DFT results

DFT (PBEsol) predicts that V2Se5 (I4/mmm) has a ΔEf of -0.15 eV per atom.

As measured, InN (P63mc) has a band gap of 0.7 eV (300 K, direct). PBE0 predicts that InN has a calculated minimum direct band gap of 1.266 eV.

DFT (PBE) predicts that FePtNi6 (P4/mmm) (-0.75% uniaxial strain along [001]) has an avg. transverse strain εT of 0.281 %.

In experiments on NaSbO3 (R-3), the band gap is 3.6 eV (ilmenite). HSE06@PBE predicts that ilmenite NaSbO3 (R-3) has a calculated band gap of 4.53 eV.

Measurements on MgS (rock salt, Fm-3m) find a static permittivity of 11. DFT (PBE) gives zinc blende MgS a static k value of 6.7.

DFT (LDA) gives MnNi2Ge2 (Cmcm) (remark: doubtful) a maximum distance from Mn to its first-shell neighbors of 2.668 Å.

DFT (PBEsol) predicts that RuPtGeSi (P21) has a V/N of 13.9 Å3/atom.

DFT (PBE) predicts that VW (Cmmm) (-2% biaxial strain in the (001) plane) (remark: doubtful: it includes the strain energy of another functional's geometry) has an energy relative to the unstrained structure of 26.97 meV/atom.

DFT (PBEsol) gives Si9C (Imm2) (+4.5% shear strain between [001] and [010]) a density of states within about 0.2 eV of the Fermi energy of 0.045 states/eV per atom, an energy relative to the unstrained structure of 9.339 meV/atom and a shear stress of 3.752 GPa.

PBE+D3(BJ) gives Zr2Se3Te (P-3m1) (remark: doubtful) a c of 24.72 Å.

LAK gives PdPtGe (Amm2) (+1.8% shear strain between [010] and [001]) a density of states within about 0.2 eV of the Fermi energy of 0.221 states/eV per atom.

DFT (r2SCAN) gives LiPF6 (R-3) a me* of 0.78 m_0.

As measured, ZnGeN2 (Pna21) has a highest zone-centre phonon of 785.9 cm⁻¹ (single crystal, polarized micro-Raman). DFT (PBEsol) predicts that ZnGeN2 (R3m) (remark: without LO-TO splitting) has a maximum zone-center phonon frequency (no LO-TO splitting) of 766 cm^-1.

DFT (r2SCAN) gives CuAl3 (P4/mmm) a ΔEf of -0.10 eV per atom.

DFT (r2SCAN) gives beta-quartz SiO2 a total energy with respect to the C2221 structure of 1.73 meV/atom.

optB88-vdW predicts that TiSiC2 (R3m) (remark: doubtful: it includes the strain energy of another functional's geometry) has a ΔEf of -0.18 eV per atom.

DFT (PBE) gives SrAgSi3 (I4mm) a V/N of 20.0 Å3/atom.

DFT (PBEsol) gives Cr3WMo2N6 (Cm) (-2% uniaxial strain along [010]) a V/N of 8.9 Å3/atom.

DFT (PBEsol) gives Mn4GaAlB4 (Cmmm) (+2% biaxial strain in the (010) plane) a density of states within about 0.2 eV of the Fermi energy of 0.639 states/eV per atom, a DOS spin polarization near EF of 45.37 %, a maximum atom-resolved spin moment of 0.391 μ_B and a mean biaxial stress (tension positive) of 7.774 GPa.

PBE+U gives NiSO3F (P21/c) a V/N of 12.9 Å3/atom.

LDA+SOC gives WC-type NbN (+2% biaxial strain in the (0001) plane) a density of states within about 0.2 eV of the Fermi energy of 0.140 states/eV per atom.

Experiment gives Mg0.5Zn0.5O (alloy) a band gap of 4.5 eV (film, metastable solid solution). DFT (LDA) gives MgZnO2 (P3m1) (+1.6% biaxial strain in the (0001) plane) a calculated band gap of 1.64 eV.

DFT (PBEsol) predicts that RbCdSb (P4/nmm) has a GH of 12.17 GPa, an aggregate Young's modulus Y (VRH) of 30.99 GPa, an elastic stiffness constant C11 of 48.48 GPa, an elastic stiffness constant C12 of 11.78 GPa, an elastic stiffness constant C13 of 13.92 GPa and an elastic stiffness constant C33 of 31.78 GPa.

DFT (PBE) predicts that BaSrZr2O6 (Pmm2) (-0.75% biaxial strain in the (001) plane) (remark: doubtful) has a harmonic mean of the directional hole effective masses of 1.450 m_0.

DFT (LDA) gives MnTiO2Br2 (Pmm2) a maximum atom-resolved spin moment of 4.560 μ_B.

PET-OMat-S (machine-learned potential) gives LaYAl2O6 (R32) (-1.2% biaxial strain in the (0001) plane) an energy relative to the unstrained structure of 4.343 meV/atom and a mean biaxial stress (tension positive) of -5.485 GPa.

PBEsol+D3(BJ) predicts that In3P2As (Cc) (-1% uniaxial strain along [001]) has a calculated band gap of 0.22 eV.

PBE+U predicts that KVTeO4 (P63) has a lattice parameter a of 5.994 Å and a c of 8.538 Å.

Experiment gives MnSiO3 (clinopyroxene P21/c) a bulk modulus of 102 GPa. SevenNet-0 (machine-learned potential) gives MnSiO3 (R-3) a bulk modulus K of 179 GPa.

GFN1-xTB (tight binding) predicts that ordered NbS1.5Se0.5 (P-6m2) (P-6m2 order with 20% unlike pairs) has a V/N of 16.5 Å3/atom.

optB88-vdW predicts that Sr2MnMoO6 (Fm-3m) (at 2 GPa) (remark: doubtful) has a magnetic moment of 0.10 μB/atom.

MACE-MPA-0 (machine-learned potential) gives Zr3Fe4Sb2 (P-62m) (+4.5% uniaxial strain along [11-20]) an energy relative to the unstrained structure of 11.88 meV/atom and a σ (uniaxial, tension positive) of 4.601 GPa.